formula	space group	system	method	result	expt.
BaB$_2$S$_4$	Cc	+2.4% biaxial strain in the (100) plane	PBEsol	lattice constant a 6.474 Å; lattice constant b 15.98 Å; lattice constant c 6.143 Å; density 3.214 g/cm³; mean distance to the nearest neighbour 2.040 Å; shortest distance from Ba to its first shell of neighbours 3.219 Å	BaB2S4 (Cc): a = 6.646, b = 15.7, c = 6.031 Å (diffraction structure determination, on the paper's own axes)
MoP	P-6m2	at 3 GPa	PBEsol	lattice constant a 3.193 Å; lattice constant c 3.167 Å; density 7.536 g/cm³; mean distance to the nearest neighbour 2.430 Å; shortest distance from P to its first shell of neighbours 2.430 Å; longest distance from P to its first shell of neighbours 2.430 Å	MoP (WC type, P-6m2) at ambient pressure: a = 3.223, c = 3.191 Å; MoP (hexagonal, P-6m2) at ambient pressure: density = 7.34 g/cm³ (298 K)